According to DFT (PBEsol), orthorhombic Cu3S2TaTe2 [Cmm2] (-1.5% [010] uniaxial strain) (remark: without LO-TO splitting) has a highest zone-center phonon of 403 cm⁻¹.
At the DFT (PBEsol) level, orthorhombic AuSn2 [Pnnm] (under biaxial strain of +4.5% in the (010) plane, other dimensions fixed) (remark: without LO-TO splitting) shows a highest zone-center phonon of 139 cm⁻¹.
At the r2SCAN meta-GGA level, rhombohedral CuTe [R3m] (remark: without LO-TO splitting) shows a highest zone-center phonon of 172 cm⁻¹.
According to optB86b-vdW, tetragonal MgSnTi2 [P4/mmm] (remark: without LO-TO splitting) has a highest zone-center phonon of 295 cm⁻¹.
According to PET-MAD-S 1.6 (machine-learned potential), monoclinic AlAsGa3N3 [Pm] (using the In3AlN3As cell parameters) (remark: without LO-TO splitting) has a highest zone-center phonon of 633 cm⁻¹.
According to DFT-LDA, orthorhombic C2CuN3 [Cmcm] (remark: doubtful: it relaxed to a cell whose proportions differ from the given one's by over 8%; without LO-TO splitting) has a highest zone-center phonon of 2405 cm⁻¹. In the lab, it shows a highest zone-centre phonon of 2294 cm⁻¹ (powder, Raman and infrared spectroscopy).
At the DFT (PBEsol) level, monoclinic HfN6Y4Zr [C2/m] (biaxial ε∥ = -1.2%, (001) plane) (remark: without LO-TO splitting) shows a highest zone-center phonon of 580 cm⁻¹.
At the r2SCAN meta-GGA level, orthorhombic AlIn3PSb3 [Amm2] (remark: without LO-TO splitting) shows a highest zone-center phonon of 324 cm⁻¹.
At the r2SCAN+D3(BJ) level, trigonal Na2O3Te [P321] (remark: without LO-TO splitting) shows a highest zone-center phonon of 775 cm⁻¹.
At the r2SCAN meta-GGA level, rhombohedral Ni2PtSi4 [R-3m] (pressurized to 3 GPa) (remark: without LO-TO splitting) shows a highest zone-center phonon of 397 cm⁻¹.
At the HSE06 hybrid DFT level, tetragonal FeIr2Ta [I-4m2] (remark: not the ground state; without LO-TO splitting) shows a highest zone-center phonon of 251 cm⁻¹.
At the PET-MAD-S 1.6 (machine-learned potential) level, Na3HgF6 [R3] (at 16 GPa) (remark: without LO-TO splitting) shows a highest zone-center phonon of 513 cm⁻¹.
According to HSE06 hybrid DFT, InGa5P4As2 [P3m1] (remark: without LO-TO splitting) has a highest zone-center phonon of 385 cm⁻¹.
At the r2SCAN meta-GGA level, TaFePtPd [I-4m2] (-2% biaxial strain in the (001) plane) (remark: without LO-TO splitting) shows a highest zone-center phonon of 187 cm⁻¹.
According to DFT (PBEsol), orthorhombic GaLa2Si [Pmc2_1] (remark: without LO-TO splitting) has a highest zone-center phonon of 275 cm⁻¹.
According to PET-OMat-S (machine-learned potential), tetragonal CdMoTi2 [P4/mmm] (remark: without LO-TO splitting) has a highest zone-center phonon of 277 cm⁻¹.